Computed values

| compound | symmetry | system | method | volume [Å³ per atom] | expt. |
|---|---|---|---|---|---|
| tetragonal Y4FeRuNi2 | I4/mmm, no. 139 | - | PET-OMat-S (machine-learned potential) | 19 | - |
| cubic Cu2Ge | Fm-3m, no. 225 | - | SCAN | 15 | - |
| orthorhombic In5GaSb6 | C222, no. 21 | - | DFT-PBEsol | 34 | - |
| chalcostibite CuSbS2 | Pnma | at 8 GPa | BEEF-vdW | 19 | CuSbS2 (Pnma) at ambient pressure: volume = 20.70 Å³/atom (diffraction) |
| monoclinic Y2C3N6 | C2/m, no. 12 | (001)-plane biaxial strain: +1.2% | PET-OMat-S (machine-learned potential) | 13 | - |
| orthorhombic La2Au3Cu | Pmm2, no. 25 | - | DFT (r2SCAN) | 24 | - |
| cubic ScPd4Au | F-43m, no. 216 | - | DFT-PBEsol | 16 | - |
| monoclinic ordered In0.5Ga0.5Br3 | C2, no. 5 | - | optB88-vdW | 30 | - |
| tetragonal NbTi2InB | P4/mmm, no. 123 | - | HISS | 16 | - |
| monoclinic LiCuGa2Se2S2 | C2, no. 5 | (010)-plane biaxial strain: +1.2% | DFT (r2SCAN) | 21 | - |
| K2SrSiO4 | I-42m | - | DFT-PBEsol | 16 | - |
| tetragonal cobalt distannide | I4/mcm, no. 140 | uniaxial [100] strain of +1.2% | DFT (r2SCAN) | 18 | unstrained CoSn2 (I4/mcm): volume = 18.42 Å³/atom (diffraction) |
| wurtzite gallium arsenide | - | - | LAK | 24 | GaAs (F-43m): volume = 22.59 Å³/atom (diffraction) |
| MnNi7 | Fm-3m | - | MEAM (force field) | 11 | - |
| orthorhombic magnesium metastannate | Cmcm, no. 63 | - | PET-OMAD-S (machine-learned potential) | 11 | - |
| tetragonal ZrNi2Cu | I-4m2, no. 119 | - | DFT (LDA) | 13 | - |